DFT results

compound	symmetry	system	experiment	theory	remark	result
tetragonal C1 Ge3 Si2	I-4m2	-	-	DFT-HSE06	doubtful	calculated minimum direct band gap 0.207 eV
LiInSSe	I212121	+3% uniaxial strain along [100], other dimensions held	-	HISS	-	calculated minimum direct band gap 3.244 eV
tetragonal Al3 As1 P2	I-4m2	+1.5% biaxial strain in the (001) plane	-	DFT-r2SCAN	-	calculated minimum direct band gap 2.198 eV
monoclinic barium scandium niobium oxide Ba2ScNbO6	C2/m	on the lattice of Sr2ScNbO6	-	HISS	-	calculated minimum direct band gap 5.119 eV
trigonal Hf2 S2 Se4 Sn1	P3m1	+2% uniaxial strain along [11-20], other dimensions held	-	DD-r2SCANH+SOC	-	calculated minimum direct band gap 2.126 eV
tetragonal Ca2 Li1 N1 S1	P4/mmm	-	-	PBEsol+D3	-	calculated minimum direct band gap 0.894 eV
NaTlSe2	R-3m	on the lattice of NaTlS2	-	BEEF-vdW	doubtful: the gap is so narrow that the bands may be crossed or inverted	calculated minimum direct band gap 0.309 eV
K2Li3I5	C2/m	+1.8% shear strain between [001] and [010]	-	DFT-HSE06	-	calculated minimum direct band gap 4.911 eV; elastic strain energy 0.234 meV atom⁻¹; shear stress 0.117 GPa
monoclinic Ca6 S5 Se1	C2/m	at 8 GPa	-	HISS	-	calculated minimum direct band gap 4.250 eV
Al6PAs2Sb3	P3m1	+1.5% biaxial strain in the (0001) plane, other dimensions held	-	DFT-HSE06	-	calculated minimum direct band gap 0.907 eV
tetragonal scheelite BiVO4	-	-	-	AM05+U	-	calculated minimum direct band gap 2.240 eV
orthorhombic Mg1 S3 Te2 Zn4	Imm2	+1% uniaxial strain along [100]	-	RS-DDH	-	calculated minimum direct band gap 2.309 eV
GaAlN2	R-3m	at 9 GPa	-	r2SCAN+D4	-	calculated minimum direct band gap 3.453 eV
tetragonal potassium thallium vanadium selenide K2TlVSe4	I-42m	+2% uniaxial strain along [001], other dimensions held	-	DFT-HSE06	-	calculated minimum direct band gap 2.179 eV; elastic strain energy 1.854 meV atom⁻¹; uniaxial stress (tension positive) 0.926 GPa
rhombohedral potassium sodium gold phosphide KNa2Au3P2	R-3m	+4.5% shear strain between [1-100] and [0001]	-	DFT-HSE06	-	calculated minimum direct band gap 1.196 eV; elastic strain energy 2.133 meV atom⁻¹; shear stress 0.640 GPa
Na2BaSrSb2	P-4m2	-	-	DD-r2SCANH	-	calculated minimum direct band gap 2.516 eV
trigonal Al4 As1 B2 Sb5	P3m1	-	-	DFT-HSE06	-	calculated minimum direct band gap 0.408 eV; hole effective mass (harmonic mean over directions) 0.196 m0; modulus of rigidity (Hill average) 42.43 GPa; Hill-averaged Young's modulus 105.3 GPa; elastic constant C11 123.5 GPa; elastic constant C12 34.02 GPa
rhombohedral Se1 Te1 Zn2	R3m	+3% biaxial strain in the (0001) plane, other dimensions held	unstrained ZnSe0.5Te0.5 (alloy, F-43m): band gap 2.12 eV	TASK	-	calculated minimum direct band gap 1.807 eV
trigonal Ba2 Mg2 O2 Se1 Te1	P3m1	-	-	SOGGA	-	calculated minimum direct band gap 1.966 eV
zinc-blende MgSe	F-43m	+2.25% biaxial strain in the (111) plane, other dimensions held	unstrained MgSe (zinc blende, F-43m): band gap 4.05 eV (300 K)	DFT-HSE06	-	calculated minimum direct band gap 3.346 eV; elastic strain energy 9.034 meV atom⁻¹; average in-plane normal stress (+ tensile, − compressive) 2.404 GPa
PbLa2SnO6	R3	-	-	DFT-HSE06	-	calculated minimum direct band gap 3.958 eV
rhombohedral barium lanthanum oxide Ba3La4O9	R32	-	-	r2SCAN+D3(BJ)	-	calculated minimum direct band gap 3.354 eV
monoclinic gold aluminum sulfide AuAlS2	P2/c	+2.25% uniaxial strain along [001]	-	DFT-HSE06	-	calculated minimum direct band gap 2.403 eV; elastic strain energy 3.377 meV atom⁻¹; uniaxial stress (tension positive) 2.511 GPa
orthorhombic strontium zinc oxide Sr2ZnO3	Pnma	-	-	GW (G0W0@r2SCAN)	-	calculated minimum direct band gap 4.468 eV
cubic cesium lithium indium chloride Cs2LiInCl6	Fm-3m	at 1 GPa	-	TPSS	-	calculated minimum direct band gap 3.088 eV
Mg2ZnO3	I4/mmm	+1.2% uniaxial strain along [110]	-	evGW0@PBEsol	-	calculated minimum direct band gap 5.614 eV
tetragonal Cl2 Cs2 I2 Sn1	I4/mmm	+1.6% biaxial strain in the (100) plane, other dimensions held	unstrained Cl2 Cs2 I2 Sn1 (I4/mmm): optical gap 2.62 eV	HISS+SOC	-	calculated minimum direct band gap 2.176 eV; elastic strain energy 2.205 meV atom⁻¹; average in-plane normal stress (+ tensile, − compressive) 0.484 GPa
Hf2N2Se	P-3m1	-	-	DFT-PBEsol	-	calculated minimum direct band gap 1.774 eV
Ga4Te3Se3	P1	-	-	r2SCAN+D4	-	calculated minimum direct band gap 1.605 eV
CaClI	C2/m	+3% uniaxial strain along [001]	-	evGW0@r2SCAN	doubtful: the step to a band edge, which was taken from another method's bands, may not hold here	calculated minimum direct band gap 6.773 eV
tetragonal yttrium lutetium vanadium selenide YLuV2Se8	I-4	+1.5% biaxial strain in the (001) plane	-	HSE12	-	calculated minimum direct band gap 1.159 eV
monoclinic As1 Cd3 Cl1 I2	Pm	on the lattice of Cd3SbClI2	-	AM05+SOC	-	calculated minimum direct band gap 0.775 eV